DFT results

Task: estimate the PBE result for cubic aluminum gallium antimonide AlGa3Sb4 in P-43m (remark: doubtful).
Answer: Poisson's ratio (Hill average) 0.245, Vickers hardness (empirical estimate) 4.354 GPa, longitudinal speed of sound in a polycrystal 4.125 km/s, transverse speed of sound in a polycrystal 2.398 km/s and elastic Debye temperature 255.1 K

Q: What does LDA give for cubic perovskite SrNbO3?
A: The Poisson's ratio (Hill average) is 0.301, the longitudinal speed of sound in a polycrystal is 7.513 km/s, the transverse speed of sound in a polycrystal is 4.007 km/s and the elastic Debye temperature is 571.5 K.

Task: estimate the PBE result for cubic gallium telluride Ga3Te4 in Fd-3m.
Answer: Poisson's ratio (Hill average) 0.378

Task: estimate the LDA result for Ba in Im-3m.
Answer: Poisson's ratio (Hill average) 0.235, longitudinal speed of sound in a polycrystal 2.150 km/s, transverse speed of sound in a polycrystal 1.266 km/s and elastic Debye temperature 110.3 K
Experimentally, it has a Poisson's ratio of 0.28 (bcc, polycrystal, derived from measured elastic moduli), a longitudinal speed of sound of 2080 m/s (295 K), a transverse speed of sound of 1.16 km/s (295 K) and a Debye temperature of 110 K (compiled low-temperature limit).